Calculated properties

* hexagonal AuCuIn2O4 (P-6m2): r²SCAN V/N 14.2 Å^3/atom
* tetragonal Ti3Rh5 (P4/mmm): SevenNet-l3i5 (machine-learned potential) (remark: doubtful: it relaxed to a cell whose proportions differ from the given one's by over 8%) V/N 14.9 Å^3/atom; vs lab value: Ti3Rh5 (Pbam): volume = 14.24 Å³/atom (diffraction)
* rhombohedral Mg2Pd3Si (R-3m): PET-MAD-S 1.6 (machine-learned potential) V/N 16.1 Å^3/atom
* tetragonal HfAu4Zn3 (P4/mmm): N12 V/N 16.6 Å^3/atom
* PbRuTeO6 (P312), +2% biaxial strain in the (0001) plane: HISS V/N 14.3 Å^3/atom
* trigonal PbClI (P3m1): LDA V/N 33.6 Å^3/atom
* YScCu6 (P4/mmm): optB88-vdW V/N 15.4 Å^3/atom
* hexagonal Ta2Al (P63/mmc): vdW-DF3-opt2 V/N 16.9 Å^3/atom